Computed values

Q: What does r2SCANh give for barium molybdenum tin phosphide (Ba12MoSn4P11) (P1)?
A: The average volume per atom is 32.0 Å3/atom.

Task: estimate the r2SCAN+rVV10 result for Hg3In2O12Te2 (Pn-3).
Answer: average volume per atom 13.0 Å3/atom

Task: estimate the DFT (PBEsol) result for intermetallic LiRhAl2 (Cmme).
Answer: average volume per atom 13.5 Å3/atom
Measurements on LiRhAl2 (Fm-3m) find a volume of 13.35 Å³/atom (diffraction).

Q: What does HSE06+D3 give for CaCd2ClHHg2O5 (C2/m)?
A: The average volume per atom is 16.1 Å3/atom.

Task: estimate the r2SCAN meta-GGA result for Ge3SiW2 (P-4m2).
Answer: average volume per atom 15.4 Å3/atom

Q: What does r2SCAN+rVV10 give for magnesium rhodium antimonide (Mg4Rh7Sb6) (Im-3m)?
A: The average volume per atom is 17.9 Å3/atom.

Q: What does HSE06+D3 give for As2Mg4Te (R-3m)?
A: The average volume per atom is 21.3 Å3/atom.

Q: What does r2SCAN+rVV10 give for Mg2Sc2Te5 (P63/mmc)?
A: The average volume per atom is 28.3 Å3/atom.

Q: What does r2SCAN+U give for Cr3O16Sb5 (Cc)?
A: The average volume per atom is 11.3 Å3/atom.

Task: estimate the r2SCAN meta-GGA result for cesium scandium selenide (CsSc4Se6) (P2/m).
Answer: average volume per atom 28.2 Å3/atom

Task: estimate the DFT (PBEsol) result for Ru9Al7 (Pm-3m).
Answer: average volume per atom 13.2 Å3/atom

Task: estimate the r2SCAN meta-GGA result for C5Hf2NbWZr (P63mc).
Answer: average volume per atom 11.8 Å3/atom